Simulation summary

BaGd2CuO5 [Pnma, #62] by DFT (LDA) -> spin moment per Gd atom 6.76 μ_B, spin moment per Cu atom 0.49 μ_B
BiCuOSe [P4/nmm, #129] by MS2 -> sound velocity, longitudinal 3.87 km s⁻¹, shear-wave speed 1.98 km s⁻¹, Θ_D 255 K [experiment: longitudinal speed of sound = 3290 m/s, or 3.29 km/s (298 K), transverse speed of sound = 1.9 km/s (298 K), Debye temperature = 243 K (298 K, from elastic constants)]
NiAs-type NiS by HSE06+D3 (remark: D3 may have made this false; in its own antiferromagnetic order) -> net magnetic moment μ 0.00 Bohr magnetons per atom
rock-salt ThC [Fm-3m] by HSE06, corrected for spin-orbit coupling -> enthalpy of formation -0.40 eV/atom [experiment: formation enthalpy = -29.6 kcal/mol (298.15 K, combustion calorimetry)]
Bi2I4O13 [P212121, #19] by DFT (LDA) -> volume per atom 14.5 A^3/atom [experiment: volume = 15.62 Å³/atom (163 K, diffraction)]
hcp Ho [P63/mmc] by vdW-DF3-opt2 -> shear modulus (isotropic average) 27.1 GPa, orientation-averaged Young's modulus 67.5 GPa, polycrystalline Poisson's ratio ν 0.245, elastic stiffness coefficient c11 75.8 GPa, elastic stiffness coefficient c12 21.9 GPa, elastic stiffness coefficient c13 28.3 GPa [experiment: shear modulus = 26.7 GPa (low reliability), Young's modulus = 67.1 GPa (hcp), Poisson's ratio = 0.237 (hcp), C11 = 76.5 GPa (single crystal), C12 = 26 GPa (α, hcp, single crystal, 300 K, adiabatic), C13 = 21 GPa (hexagonal, single crystal, 298 K)]
wurtzite ZnS by DFT-PBE -> elastic stiffness coefficient c33 136 GPa, elastic stiffness coefficient c44 27.7 GPa, elastic stiffness coefficient c66 32.1 GPa [experiment: C33 = 140.8 GPa, C44 = 28.6 GPa, C66 = 32.4 GPa]
Au [Fm-3m] by rVV10 -> elastic stiffness coefficient c33 145 GPa, elastic stiffness coefficient c44 24.3 GPa, elastic stiffness coefficient c66 24.3 GPa [experiment: C44 = 42.4 GPa (cubic, 298 K)]
TlAgSe2 [P-31m, #162] by optB88-vdW -> net magnetic moment μ 0.00 Bohr magnetons per atom
2H-GaS by RPBE (remark: it relaxed far from the starting structure; of the electrons alone, at long wavelengths) -> n 2.19, birefringence 0.675 [experiment: refractive index = 2.715 (at 633 nm)]
geikielite (MgTiO3) by DFT-r2SCAN -> highest zone-centre mode frequency (LO/TO splitting included) 813 cm^-1
kagome Fe3Sn2 by rVV10 -> spin moment per Fe atom 2.13 μ_B [experiment: ordered moment = 2.02 μB (rhombohedral, for Fe, 4.2 K)]
zinc-blende InSb [F-43m] by rev-vdW-DF2 -> elastic stiffness coefficient c33 55.5 GPa, elastic stiffness coefficient c44 25.5 GPa, elastic stiffness coefficient c66 25.5 GPa [experiment: C44 = 30.2 GPa (ZnS type, single crystal, adiabatic)]
CeRhAs [Pnma] by PBE0 -> net magnetic moment μ 0.04 Bohr magnetons per atom
KSi2P3 [C2/c, #15], geometry: r2SCAN by G₀W₀@r2SCAN -> theoretical band gap 1.98 eV
Nb3Ir [Pm-3n, #223] by HSE06, corrected for spin-orbit coupling -> enthalpy of formation -0.57 eV/atom
hexagonal CdSe by r2SCAN+rVV10 (remark: the highest of several in any direction) -> ν_LO(Γ) 206 cm^-1 [experiment: zone-centre LO phonon = 26.3 meV]
B20 CoSi [P213] by BLYP -> shear modulus (isotropic average) 86.2 GPa, orientation-averaged Young's modulus 220 GPa, polycrystalline Poisson's ratio ν 0.275, elastic stiffness coefficient c11 255 GPa, elastic stiffness coefficient c12 116 GPa, elastic stiffness coefficient c13 116 GPa [experiment: C11 = 345.3 GPa (single crystal, 300 K), C12 = 133.2 GPa (single crystal, 6.5 K, sound velocities)]
barite (BaSO4) by revPBE -> unit-cell parameter a 9.104 Å, lattice parameter b 5.657 Å, length of lattice vector c 7.364 Å [experiment: a = 8.881 Å (synchrotron powder XRD, on the paper's own axes)]
GdC2 [I4/mmm] by RPBE -> volume per atom 15.0 A^3/atom
wurtzite-derived Zn2PN3, geometry: r2SCAN by G0W0 and the Wannier-Mott model, for the lowest exciton, which may be dark or indirect (remark: estimated for the indirect exciton, with the direct one at 5.10 eV, and with the binding by the Wannier–Mott model) -> theoretical optical bandgap 4.28 eV [experiment: optical gap = 3.7 eV (at an unstated temperature, by diffuse reflectance spectroscopy, on a powder)]
BaEr2CuO5 [Pnma, #62] by DFT (LDA) (remark: 4f moments left out) -> spin moment per Cu atom 0.51 μ_B
monoclinic GaTe by r2SCAN+D3 -> enthalpy of formation -0.42 eV/atom [experiment: formation enthalpy = -78.8 kJ/mol, or -0.40835 eV/atom (298 K, calorimetry)]
rhombohedral TiF3 by PET-OMat (a learned potential that was trained on PBE), at its own relaxed structure and not DFT's (remark: in space group Pm-3m) -> volume per atom 15.4 A^3/atom [experiment: volume = 14.53 Å³/atom (diffraction)]